1. MgY2GeO6 (R-3, No. 148), neutral Ge-on-Mg antisite defect, calculated in a cell of 40 atoms: HSE06 calculated largest eigenvalue gap in the neighborhood of the Fermi level 3.777 eV, calculated occupied-unoccupied gap 3.777 eV
2. delafossite CuGaO2 (R-3m), Rh substituting for Cu, 25% Rh: ωB97X (remark: doubtful) calculated largest eigenvalue gap in the neighborhood of the Fermi level 5.591 eV, calculated occupied-unoccupied gap 5.591 eV [lab value: undoped CuGaO2 (R-3m): band gap = 2.55 eV (powder, optical absorption)]